Within r2SCAN+SOC, MoSi2-type Ti2Pd (-2.25% uniaxial strain along [100]) is found to have a volume of 15.8 Å3/atom. In experiments on unstrained Ti2Pd (I4/mmm), the volume is 16.00 Å³/atom (diffraction).
Within PET-MAD-S 1.6 (machine-learned potential), Ir7Al (space group Fm-3m) is found to have a volume of 14.1 Å3/atom.
VSi2 (space group Fddd) was studied in vdW-DF2, where its volume equals 13.6 Å3/atom. In the lab, VSi2 (P6422) shows a volume of 12.82 Å³/atom (diffraction).
Pb4SSeTe2 (space group R3m) was studied in DFT (PBEsol), where its volume equals 30.1 Å3/atom.
AsF4 (space group P1) (at 6 GPa) was studied in vdW-DF-C09, where its volume equals 11.1 Å3/atom.
Within HSE12s+SOC, WMoGa (space group I4mm) is found to have a volume of 15.2 Å3/atom.
Within OFR2, D022 ZrAl3 is found to have a volume of 17.3 Å3/atom.
CsRbHCl (space group R3m) (+0.8% biaxial strain in the (0001) plane) was studied in LC-ωPBE, where its volume equals 35.4 Å3/atom.
Cu4TaNb3O12 (space group C2) was studied in r2SCAN+D3(BJ), where its volume equals 13.3 Å3/atom.
Hf4CN3 (space group Cmmm) was studied in r2SCAN+SOC, where its volume equals 11.8 Å3/atom.
Within MACE-MPA-0 (machine-learned potential), ScIn4N5 (space group I-4m2) is found to have a volume of 15.9 Å3/atom.
Ba3Zn2O5 (space group Immm) was studied in HISS, where its volume equals 16.6 Å3/atom.
Within DFT (PBEsol), Mo2WRu3Ni6 (space group C2/m) is found to have a volume of 12.3 Å3/atom.
Within mBEEF, CsTlGeCl5Br (space group Imm2) is found to have a volume of 31.5 Å3/atom.
In2Au2Ag (space group P-3m1) was studied in DFT (r2SCAN), where its volume equals 21.2 Å3/atom.
Within hybrid DFT (HSE06), CsZn4BiAs2 (space group P4/mmm) (-2% uniaxial strain along [001]) is found to have a volume of 25.6 Å3/atom.